| Compound | Space group | System | Functional | Remark | IP [eV] | observed |
|---|---|---|---|---|---|---|
| ceria (CeO<sub>2</sub>) | No. 225 | (110) slab, film thickness 9.5 Å | GGA-PBEsol | - | 4.86 | CeO2 (Fm-3m): ionisation energy = 8.1 eV (film, (100) face, photoelectron spectroscopy) |
| tungsten molybdenum vanadium oxide W<sub>2</sub>MoVO<sub>8</sub> | No. 35 | (100) slab, film thickness 10.2 Å | r²SCAN | doubtful | 4.50 | - |
| strontium magnesium silicide SrMgSi | No. 62 | (100) slab, film thickness 7.7 Å | r²SCAN | - | 3.45 | - |
| VOF | No. 92 | (001) slab, film thickness 7.6 Å | HSE | - | 5.15 | - |
| Mo<sub>3</sub>S<sub>2</sub>Se<sub>4</sub> | - | two-dimensional crystal | r2SCAN+D3(BJ)-ATM | doubtful | 5.51 | - |
| hafnium tin selenide Hf<sub>2</sub>SnSe<sub>6</sub> | No. 12 | two-dimensional crystal, 2 layers thick | HSE06+D3 | - | 6.34 | - |
| Hf<sub>3</sub>Ti<sub>2</sub>S<sub>2</sub>Se<sub>8</sub> | No. 12 | two-dimensional crystal, layer count 1 | HSE06+D3(BJ) | doubtful: this k-mesh is coarse for a metal | 5.95 | - |
| ordered Mg<sub>0.25</sub>Zn<sub>0.75</sub>O | - | (100)-oriented film, around 11 angstroms thick, outermost zinc swapped out for tin | HSE | - | 5.12 | - |
| manganese iridium chloride MnIrCl<sub>6</sub> | No. 5 | two-dimensional crystal, 2 layers thick | rev-vdW-DF2 | - | 6.31 | - |
| Ga<sub>5</sub>NPAs<sub>3</sub> | No. 44 | (010) slab, film thickness 7.6 Å | HSE | - | 5.18 | - |
| In3Al2P2As3 | Imm2 | (100) surface, 6.2 Å film | HSE | - | 5.52 | - |
| barium magnesium hydride BaMgH<sub>4</sub> | No. 63 | (110) slab, film thickness 3.9 Å | r2SCAN+SOC | - | 4.80 | - |
| hafnium zirconium tin sulfide HfZrSnS<sub>6</sub> | No. 146 | two-dimensional crystal, 3 layers thick | r2SCAN+D3(BJ) | - | 6.86 | - |
| ordered Ga<sub>0.6</sub>Al<sub>0.4</sub>Sb | No. 5 | (100) slab, film thickness 14.5 Å | rev-vdW-DF2 | - | 4.96 | - |
| Ge<sub>2</sub>Si<sub>10</sub>H<sub>3</sub> | - | two-dimensional crystal, Br substituted for the outermost H atoms | LDA | - | 5.39 | - |
| zirconium nickel gallium antimonide Zr<sub>2</sub>Ni<sub>2</sub>GaSb | No. 122 | (110) slab, film thickness 4.2 Å | r2SCAN+rVV10 | - | 3.90 | - |
| tantalum titanium oxide TaTi<sub>2</sub>O<sub>6</sub> | No. 136 | (001) slab, film thickness 4.5 Å | GGA-PBEsol | - | 3.89 | - |
| In2AlSb3 | Imm2 | (010) surface, 20.3 Å film | vdW-DF3-opt2 | - | 4.73 | - |
| Sb₂SSeTe | Cm | 2D sheet, thickness 1 layer | rVV10 | doubtful | 5.71 | - |
| barium calcium uranium oxide Ba<sub>2</sub>CaUO<sub>6</sub> | No. 14 | (010) slab, film thickness 6.1 Å | LDA | - | 4.87 | - |
| ZrSeTe | No. 12 | two-dimensional crystal, layer count 1 | r2SCAN+D3(BJ) | - | 5.13 | - |
| YPSe<sub>4</sub> | - | two-dimensional crystal | GGA-PBEsol | - | 5.94 | - |
| potassium cadmium arsenide KCdAs | No. 129 | (100) slab, film thickness 6.8 Å | HSE | - | 3.75 | - |
| TlCoCl3 | P63/mmc | (10-10) surface, 11.7 Å film | r²SCAN | doubtful: the run may have ended in a false, metastable or unconverged electronic or spin state | 5.44 | - |
| KCaBrI<sub>2</sub> | No. 11 | (010) slab, film thickness 6.9 Å | HSE03 | - | 6.56 | - |
| barium bismuth oxide BaBi<sub>2</sub>O<sub>6</sub> | No. 70 | (010) slab, film thickness 4.0 Å | GGA-PBEsol | - | 6.71 | - |
| TlHfS<sub>2</sub>F | No. 11 | (010) slab, film thickness 12.7 Å | LDA | - | 5.66 | - |
| Ba2PN3 | Cmcm | (110) surface, 10.9 Å film | r²SCAN | - | 2.36 | - |
| CaPS<sub>3</sub> | - | two-dimensional crystal | GGA-PBEsol | - | 6.76 | - |
| indium niobium oxide InNbO<sub>4</sub> | No. 12 | (001) slab, film thickness 13.3 Å | HISS | - | 10.04 | - |
| ordered Ge<sub>0.75</sub>Si<sub>0.25</sub> | No. 122 | (110) slab, H-capped slab of thickness 15.9 Å | r2SCAN+D3(BJ) | - | 4.43 | - |
| barium vanadium fluoride BaVF<sub>6</sub> | No. 148 | (11-20) slab, film thickness 3.7 Å | WC | - | 5.17 | - |